Simulation summary

trigonal Ca(OH)2 [#164] by MACE-MPA-0 (a learned potential that was trained on PBE), at its own relaxed structure and not DFT's => mean atomic volume 11.5 Å³/atom [observed: volume 10.96 Å³/atom (diffraction)]
tetragonal Zn3P2S8 [#118] by HSEsol => mean atomic volume 20.9 Å³/atom [observed: volume 21.31 Å³/atom (diffraction)]
AlB2-type TiB2 [P6/mmm] by RPBE => mean atomic volume 8.7 Å³/atom [observed: volume 8.55 Å³/atom (diffraction)]
YCd4O(BO3)3 [Cm] by B3LYP => mean atomic volume 12.3 Å³/atom [observed: volume 11.94 Å³/atom (293 K, diffraction)]